SrCuScS3 (space group Cmcm, #63) | r2SCAN meta-GGA | volume 20.1 Å³ per atom
LiRa2Fe2N3 (space group C2/c, #15) | r2SCAN meta-GGA | net moment 0.00 μB per atom
Na2B2Se7 (space group C2/c, #15) | r2SCAN meta-GGA | volume 24.0 Å³ per atom [lab value: volume = 23.54 Å³/atom (diffraction)]
TlSrNpBr6 (space group P-31c) | r2SCAN+U | field gradient Vzz (Br) -7.82 ×10²¹ V/m² | field gradient's asymmetry (Br) 0.73 | quadrupole coupling size (Br) 58.4 MHz | highest NQR line (Br) 31.7 MHz
FeRhGa2 (space group P4/mmm, #123) | r2SCAN meta-GGA | log moment slope with log volume 1.39 | hydrostatic bulk modulus 158 GPa
Ho2Ni3B6 (space group Cmmm, #65) | r2SCAN meta-GGA | states at the Fermi level 0.32 per eV per atom
C10H16O5 (space group P1, #1) | r2SCAN+rVV10 | mean Bader charge (C) 0.45 e | mean Bader charge (H) 0.07 e | mean Bader charge (O) -1.13 e
Li3NbO4 (space group Pmn21) | HSE06 hybrid DFT | calculated least direct gap 7.12 eV | calculated band gap with spin-orbit coupling 6.93 eV
Sr2PdZn3 (space group Pmm2, #25) | r2SCAN meta-GGA (remark: metallic, and in good metals electrons carry most of the heat) | bulk over shear modulus 2.54 | longitudinal sound speed 3.55 km/s | transverse sound speed 1.81 km/s | mean sound speed 2.02 km/s | Debye temperature 207 K | minimum lattice thermal conductivity 0.47 W/(m K)
TaPd4Zn5 (space group P4/mmm, #123) | r2SCAN meta-GGA | mean Bader basin volume (Ta) 17.0 Å³ | mean Bader basin volume (Pd) 16.6 Å³ | mean Bader basin volume (Zn) 11.9 Å³
Ti2IrAu (space group P4/mmm, #123) | r2SCAN meta-GGA | mean interband ε2 from 800 to 2500 nm 40
Nb2Zn (space group P42/mnm, #136) | r2SCAN meta-GGA | electrons per atom (filled shells, Nb 4d) 4.5 | band centre from the Fermi level (filled shells, Nb 4d) -1.80 eV | electrons per atom (filled shells, Zn 3d) 9.9 | band centre from the Fermi level (filled shells, Zn 3d) -7.16 eV